First-principles data

We ran SevenNet-l3i5 (machine-learned potential) on GaPd₅As (P4/mmm, no. 123) (-0.5% uniaxial strain along [110]) and found that its volume is 15.9 Å³ per atom.
We ran PET-OMat-S (machine-learned potential) on VSi (Cmmm) and found that its volume is 13.0 Å³ per atom.
When Hg₃Sb₂ (Pn3̄m, no. 224) (on the lattice of Cd3Sb2) is calculated with DFT-LDA (remark: doubtful), the density of states within about 0.2 eV of the Fermi level is 0.415 states/eV per atom.
When AgLiCSe₃ (Cc, no. 9) (at 6 GPa) is calculated with HSE06 hybrid DFT, the computed band gap is 1.40 eV.
We ran DFT (PBE) on LiNa₂F₃ (P3̄m1, no. 164) (-1% biaxial strain in the (0001) plane) and found that its strain normal to the (0001) plane is 0.578 %.
We ran DFT (PBE) on MgCNi₃ (Pm3̄m, no. 221) (at 9 GPa) and found that its lattice constant a is 3.761 Å, its density is 6.632 g/cm³, its mean distance to the nearest neighbour is 2.036 Å, its shortest distance from Ni to its first shell of neighbours is 1.880 Å, its longest distance from Ni to its first shell of neighbours is 1.880 Å and its change in volume is -4.565 %. In experiments on MgCNi3 (Pm-3m) at ambient pressure, a = 3.811 Å (295 K, time-of-flight neutron powder diffraction).
When Sc₂CuNaTe₄ (P4/mmm, no. 123) is calculated with r2SCAN meta-GGA, the volume is 25.7 Å³ per atom.
We ran rigid-ion Morse (force field) on K2NiF4-type barium orthostannate (-3.6% biaxial strain in the (001) plane) and found that its lowest optical phonon at the zone centre (negative if imaginary) is 89.98 cm⁻¹.
When a sheet of HfS2 (+2.25% biaxial strain in its plane) is calculated with HSE06 hybrid DFT, the computed smallest direct gap is 3.037 eV.
We ran PET-OMAD-S (machine-learned potential) on AlSc₇N₈ (Cmmm, no. 65) and found that its volume is 10.8 Å³ per atom.
We ran PET-OMat-S (machine-learned potential) on SnCsI₂Br perovskite (P4/mmm, no. 123) (+2% uniaxial strain along [100]) and found that its volume is 47.6 Å³ per atom.
When SnPbTe2 (R-3m) is calculated with optB86b-vdW (remark: doubtful: it includes the strain energy of another functional's geometry), the formation energy is -0.36 eV per atom.
When 2H-tungsten diselenide (P6₃/mmc, no. 194) (at 1.5 GPa) is calculated with PBE+D3(BJ), the volume is 19.3 Å³ per atom. Measurements on WSe2 (P63/mmc) at ambient pressure find a volume of 20.26 Å³/atom (diffraction).
When ZnCdMgSe₃ (P3m1, no. 156) is calculated with MACE-MPA-0 (machine-learned potential), the elastic constant C44 is 29.64 GPa, the Poisson's ratio (Hill average) is 0.315, the longitudinal speed of sound in a polycrystal is 4.173 km/s, the transverse speed of sound in a polycrystal is 2.167 km/s and the elastic Debye temperature is 260.6 K.
When Ge₃Sc₂Se₃Te₃ (C2/m, no. 12) (+1.6% uniaxial strain along [001]) is calculated with DFT (PBEsol), the computed band gap is 0.23 eV.
When A15 V3Ga (Pm-3n) is calculated with DFT (PBEsol), the density of states within about 0.2 eV of the Fermi level is 1.875 states/eV per atom.
When KBaTi2O6 (P4/mmm) (+2.4% biaxial strain in the (001) plane, other dimensions held) is calculated with DFT-LDA, the density of states within about 0.2 eV of the Fermi level is 0.499 states/eV per atom, the energy relative to the unstrained cell is 16.65 meV/atom and the mean in-plane stress, positive in tension is 9.098 GPa.
We ran r²SCAN+rVV10 on Si₂C₃ (R3m, no. 160) and found that its lattice constant a is 2.776 Å, its lattice constant c is 44.62 Å, its density is 3.085 g/cm³ and its mean distance to the nearest neighbour is 1.733 Å.
When VTi₃Si₄ (Pmmm, no. 47) (-1.2% uniaxial strain along [100]) is calculated with DFT (PBE), the density of states within about 0.2 eV of the Fermi level is 0.597 states/eV per atom.
When cubic perovskite BZO (at 3 GPa) is calculated with DFT (PBEsol), the computed band gap is 3.14 eV. In the lab, BaZrO3 (perovskite, Pm-3m) at ambient pressure shows a band gap of 5.0 eV (powder, optical spectroscopy).
When Sn₈AuCo (C222, no. 21) is calculated with LAK (remark: doubtful: it includes the strain energy of another functional's geometry), the formation energy is 0.27 eV per atom.
When BiCsO₂ (C2/c, no. 15) (on the lattice of RbBiO2) is calculated with AM05, the lowest optical phonon at the zone centre (negative if imaginary) is 54.48 cm⁻¹.
When AlIn₃As₄ (R3m, no. 160) is calculated with DFT (PBEsol), the lattice constant a is 4.234 Å, the lattice constant c is 41.50 Å, the density is 5.190 g/cm³, the mean distance to the nearest neighbour is 2.565 Å, the shortest distance from In to its first shell of neighbours is 2.612 Å and the longest distance from In to its first shell of neighbours is 2.647 Å.
We ran DFT (PBE) on AlGaNAs (Pmm2, no. 25) (+2.25% biaxial strain in the (001) plane, other dimensions held) and found that its mean distance to the nearest neighbour is 2.148 Å, its shortest distance from As to its first shell of neighbours is 2.417 Å and its longest distance from As to its first shell of neighbours is 2.441 Å.
We ran PBE+D3(BJ) on BiPF₁₀ (P1̄, no. 2) (+2% biaxial strain in the (010) plane) and found that its mean electron effective mass is 1.87 electron masses.
We ran MACE-MPA-0 (machine-learned potential) on HfTi₃ (P6₃/mmc, no. 194) and found that its formation energy is 0.02 eV per atom.
When WTa₃C₄ (P1̄, no. 2) (C2/m order with 42% unlike pairs) is calculated with DFT-LDA, the density of states within about 0.4 eV of the Fermi level is 0.328 states/eV per atom and the energy relative to the C2/c order is 0.197 meV/atom.
When Mg3Zn2S5 (I4/mmm) is calculated with HSEsol, the computed smallest direct gap is 2.355 eV.
When Zr3NbN4 (P-6m2) is calculated with r2SCAN meta-GGA, the formation energy is -1.77 eV per atom.
We ran Stillinger-Weber (force field) on Zn2SeS (P-4m2) (+1% biaxial strain in the (001) plane) and found that its volume is 21.7 Å³ per atom.
When an atomically thin sheet of SnTiTeSSe₂ (+0.5% biaxial strain in its plane) is calculated with HSE06 hybrid DFT (remark: doubtful: the step to a band edge, which was taken from another method's bands, may not hold here), the computed smallest direct gap is 0.523 eV.
When Ti₈C₅ (R3̄m, no. 166) (-1.5% biaxial strain in the (0001) plane) is calculated with DFT (PBEsol), the density of states within about 0.4 eV of the Fermi level is 0.491 states/eV per atom, the energy relative to the unstrained cell is 7.650 meV/atom and the mean in-plane stress, positive in tension is -6.802 GPa.